Simulation summary

In experiments on Sb2Te3 (R-3m), the shear modulus is 18 GPa (polycrystal, 300 K, resonant ultrasound) and the Young's modulus is 45 GPa (polycrystal, 300 K, resonant ultrasound). Sb2Te3 (R-3m) was studied in DFT-LDA, where its arithmetic mean of the Voigt and Reuss shear moduli equals 29.99 GPa, its E_Hill equals 75.42 GPa, its C11 equals 91.64 GPa, its C12 equals 25.19 GPa, its C13 equals 39.50 GPa and its C33 equals 75.07 GPa.
Pb2Ni3Pt3 (P-4m2) was studied in PET-OMat-S (machine-learned potential), where its arithmetic mean of the Voigt and Reuss shear moduli equals 45.55 GPa, its E_Hill equals 124.5 GPa, its C11 equals 202.6 GPa, its C12 equals 135.6 GPa, its C13 equals 125.9 GPa and its C33 equals 218.6 GPa.
In the lab, unstrained AlSb (F-43m) shows a shear modulus of 33 GPa (polycrystal, 298 K), a Young's modulus of 83 GPa (polycrystal, 298 K) and a C12 of 44.27 GPa (single crystal, 300 K). In the lab, unstrained AlSb (cubic ZnS structure, F-43m) shows a C11 of 89.4 GPa and a C44 of 41.6 GPa. aluminum antimonide (AlSb) (on the lattice of GaSb) was studied in GGA-PBE, where its arithmetic mean of the Voigt and Reuss shear moduli equals 28.87 GPa, its E_Hill equals 72.94 GPa, its C11 equals 78.35 GPa, its C12 equals 37.87 GPa and its C44 equals 36.63 GPa.
In2BaSbP (P63mc) was studied in MACE-MPA-0 (machine-learned potential), where its arithmetic mean of the Voigt and Reuss shear moduli equals 19.23 GPa, its E_Hill equals 49.26 GPa, its C11 equals 61.42 GPa, its C12 equals 24.29 GPa, its C13 equals 27.36 GPa and its C33 equals 56.49 GPa.
InGa2AlO6 (R3) was studied in MACE-MPA-0 (machine-learned potential), where its arithmetic mean of the Voigt and Reuss shear moduli equals 84.93 GPa, its E_Hill equals 220.8 GPa, its C11 equals 334.8 GPa, its C12 equals 148.6 GPa, its C13 equals 103.8 GPa and its C33 equals 284.6 GPa.
Within PET-OMat-S (machine-learned potential), CuRhCs4C4 (P-3m1) is found to have an arithmetic mean of the Voigt and Reuss shear moduli of 11.08 GPa, an E_Hill of 29.59 GPa, a C11 of 30.77 GPa, a C12 of 20.30 GPa, a C13 of 6.02 GPa and a C33 of 198.6 GPa.
Within GFN1-xTB (tight binding), ordered Ge0.9Si0.1 (I-4m2) is found to have an arithmetic mean of the Voigt and Reuss shear moduli of 34.14 GPa, an E_Hill of 87.87 GPa, a C11 of 117.7 GPa, a C12 of 39.07 GPa, a C13 of 50.67 GPa and a C33 of 102.4 GPa.
Bi2Pd2Ba (P4/mmm) was studied in MACE-MPA-0 (machine-learned potential) (remark: doubtful: it relaxed to a cell whose proportions differ from the given one's by over 8%), where its arithmetic mean of the Voigt and Reuss shear moduli equals 16.36 GPa, its E_Hill equals 42.27 GPa, its C11 equals 75.27 GPa, its C12 equals 9.47 GPa, its C13 equals 26.71 GPa and its C33 equals 36.87 GPa.